Computed values

Q: What does PBEsol give for GaInB2N4 in No. 121 (+0.8% [001] uniaxial strain)?
A: The volume is 9.1 Å³/atom.

Task: estimate the PET-OMAD-S (machine-learned potential) result for tetragonal ZrOS in No. 129.
Answer: volume 13.4 Å³/atom
Experiment gives ZrOS (P213) a volume of 15.40 Å³/atom (diffraction).

Q: What does r2SCAN+rVV10 give for NiIr2Sc3 in No. 65?
A: The volume is 16.2 Å³/atom.

Q: What does PBEsol give for HgCd2S2Te in No. 119?
A: The volume is 27.9 Å³/atom.

Task: estimate the PBEsol result for chalcopyrite AlAgSe2 in No. 122.
Answer: volume 24.0 Å³/atom
When AlAgSe2 (I-42d) is measured, the volume is 23.83 Å³/atom (diffraction).

Q: What does r2SCAN give for ScNbO4 in C2/c?
A: The volume is 11.0 Å³/atom.

Task: estimate the mBEEF result for Au4Rb6BrCl in No. 139.
Answer: volume 36.6 Å³/atom

Task: estimate the r2SCAN+D3(BJ) result for Cd2RuTi3 in No. 123.
Answer: volume 16.9 Å³/atom